First-principles data

r2SCAN+rVV10 run on (0001) NiMgO3 surface (space group No. 148), 9.0 Å thin film finished: surface energy γ = 1.10 J/m^2
DFT-PBEsol run on Sr3NBi (space group No. 221), germanium-on-nitrogen substitution (Ge_N), on 1 of 7 sublattice sites (remark: doubtful) finished: total spin magnetic moment of the cell = 0.185 Bohr magnetons, highest spin magnetic moment among all atomic sites = 0.059 Bohr magnetons
DFT-HSE06 run on Al3Ru4Mo (space group No. 123), neutral molybdenum vacancy (V_Mo), 32-atom simulation cell finished: average DOS within approximately ±0.4 eV of the Fermi level = 0.435 states/eV per atom
DFT-HSE06 run on (101) Ga3Zr5 surface (space group No. 140), 11.9 Å thin film (remark: doubtful: it includes the strain energy of another functional's geometry) finished: surface energy γ = 1.77 J/m^2
HSEsol run on (10-10) Ni3PdSc4 surface (space group No. 166), 6.5 Å thin film finished: vacuum work function = 3.32 eV
r2SCAN+SOC run on Ti2TaC3 (space group No. 164) finished: calculated bandgap energy = 0.00 eV
DFT-r2SCAN run on D0a Pt3Nb finished: cell parameter a = 4.593 angstrom, cell parameter along the b axis = 5.566 angstrom, length of lattice vector c = 4.894 angstrom [measured: a = 4.564, b = 5.534 Å (cell quoted from ICSD 645212, on the paper's own axes)]
DFT-r2SCAN run on BaPd2P (space group I41/amd), Au substituting for Pd, 1 in 16 finished: cell parameter a = 5.179 angstrom, length of lattice vector c = 15.51 angstrom, average distance from the dopant site to its 4 nearest neighbors = 2.496 angstrom, volumetric strain based on volume per atom = 0.608 %